First-principles data

Crystal & Symmetry & System & Theory & Remark & Volume [Å³/atom] & expt. \\
\hline
FeGa₁₂ & Im3̄, no. 204 & - & SevenNet-l3i5 (machine-learned potential) & - & 17.4 & - \\
Ca2ZrPbO6 & P21/c & - & DFT-PBEsol & - & 13.1 & - \\
CoRuSc₄ & I422, no. 97 & external pressure of 4 GPa & DFT-r2SCAN & - & 18.4 & - \\
Rh2Pd3Pt3 & C222 & - & r²SCAN+SOC & - & 14.7 & - \\
ReS₄Sn & P2/m, no. 10 & - & r²SCAN+rVV10 & - & 20.3 & - \\
ordered Cd₀.₄Zn₀.₆S₀.₂Te₀.₈ & R3m, no. 160 & - & DFT-PBEsol & - & 28.5 & - \\
ordered Mg₀.₂₅Hg₀.₇₅S₀.₂₅Te₀.₇₅ & Pmm2, no. 25 & - & PET-OMAD-S (machine-learned potential) & - & 31.3 & - \\
InNaSnTe₄ & I4̄, no. 82 & - & DFT-HSE06 & - & 39.2 & - \\
Ag₂CdCl₄ & C2/m, no. 12 & - & DFT-PBEsol & - & 23.6 & - \\
La₃Sb₅Sc & P6₃/mcm, no. 193 & - & PET-OMat-S (machine-learned potential) & - & 28.6 & - \\
F₄MnZn & P1̄, no. 2 & - & PET-OMat-S (machine-learned potential) & not the ground state & 12.8 & - \\
C22H18Cl2N2Pd & P-1 & - & r²SCAN+D3(BJ) & - & 10.1 & volume 10.53 Å³/atom (200 K, diffraction) \\
HfNi₃P₄PdTi₂ & Pm, no. 6 & - & DFT-HSE06 & - & 14.1 & - \\
ordered Ba₀.₅Sr₀.₅ZrO₃ & R3m, no. 160 & - & DFT-PBEsol & - & 14.4 & - \\
Al₃Ru₂ & I4/mmm, no. 139 & biaxially strained by -1% in the (001) plane & OFR2 & - & 13.3 & - \\
Ge₃Sc₅ & P6₃/mcm, no. 193 & +1.6% [11̄00] uniaxial strain & r²SCAN+rVV10 & - & 20.1 & - \\
AlNiTi₆ & Pm3̄, no. 200 & - & optPBE-vdW & - & 15.9 & - \\
AuMoPt & Cmmm, no. 65 & - & BEEF-vdW & - & 16.5 & - \\
GaIn₃PdSr & Cm, no. 8 & -1% [010] uniaxial strain & DFT-PBEsol & - & 22.7 & - \\
NbTe₂ & Fmm2, no. 42 & - & rVV10 & - & 28.3 & NbTe2 (C2/m): volume 26.20 Å³/atom (diffraction) \\
FeB & P-6m2 & - & mBEEF & - & 7.9 & FeB (Pnma): volume 8.23 Å³/atom (300 K, diffraction) \\
Ni₃Ti & P2₁/m, no. 11 & - & MACE-MPA-0 (machine-learned potential) & - & 11.9 & Ni3Ti (P63/mmc): volume 11.67 Å³/atom (diffraction) \\
InNi₃Sn₂ & P6/mmm, no. 191 & - & DFT-PBEsol & - & 16.8 & - \\
TlSe-type In₀.₅Ga₀.₅Se & I4/mcm, no. 140 & - & DFT (LDA) & - & 23.8 & - \\
Al₅Co₄Ta & P4/mmm, no. 123 & - & r²SCAN+rVV10 & - & 12.2 & - \\
Na4BaAs2 & R-3m & +1% biaxial strain in the (10-10) plane & DFT-PBEsol & - & 27.0 & - \\
Au₂LaO₄Sc & C2/m, no. 12 & - & DFT-PBEsol & - & 16.2 & - \\
AgCu₃S₈Si₂Zn₂ & C2, no. 5 & - & DFT-PBEsol & - & 18.2 & - \\
Ge₂Te₅ & C2/m, no. 12 & - & DFT-PBEsol & - & 29.6 & - \\
Ge₂Ir & Fm3̄m, no. 225 & - & DFT-HSE06 & - & 17.2 & - \\
FNb₂O₇Sb & Cmmm, no. 65 & biaxially strained by -3% in the (001) plane & DFT-r2SCAN & - & 11.3 & - \\
GaInNNi₆ & P4/nmm, no. 129 & - & PET-OMat-S (machine-learned potential) & - & 11.5 & - \\